Computed values

When SrPdNi (Imma) is calculated with DFT-HSE06, the volume is 18.6 Å³ per atom.

We ran r2SCAN+SOC on tetragonal Ta₃Cr (P4/mmm) ((100) in-plane biaxial strain of -1%) and found that its volume is 16.3 Å³ per atom.

When Na2O (P42/mnm) is calculated with ωB97X, the volume is 16.7 Å³ per atom. In experiments on Na2O (Fm-3m), the volume is 14.25 Å³/atom (diffraction).

When orthorhombic Mg₂PN₃ (Cmc2₁) is calculated with MACE-MPA-0 (machine-learned potential), the volume is 11.0 Å³ per atom. In the lab, it shows a volume of 10.87 Å³/atom (diffraction).

When orthorhombic BeZnBr₄ (I222) is calculated with r2SCAN+D3(BJ), the volume is 28.6 Å³ per atom.

We ran PBEsol+U+D3(BJ)+SOC on trigonal MgZn₃Se₂Te₂ (P3m1) (under 8 GPa pressure) and found that its volume is 22.7 Å³ per atom.

When trigonal HgMg₂S₂Te (P3m1) is calculated with DFT-PBEsol, the volume is 26.5 Å³ per atom.

When rhombohedral LiCa₂AgBr₆ (R3) is calculated with r2SCAN+D4, the volume is 28.5 Å³ per atom.

We ran DFT-r2SCAN on orthorhombic Sc₃AlN (Cmmm) and found that its volume is 17.3 Å³ per atom.

When rhombohedral Y₂Pt₃Zn (R3̄m) is calculated with DFT-HSE06, the volume is 18.4 Å³ per atom.

When tetragonal RbNaMg₂As₂ (P4mm) is calculated with DFT-PBEsol, the volume is 26.4 Å³ per atom.

We ran DFT-HSE06 on triclinic Mg₄Hg₂Te₃S₃ (P1) and found that its volume is 28.6 Å³ per atom.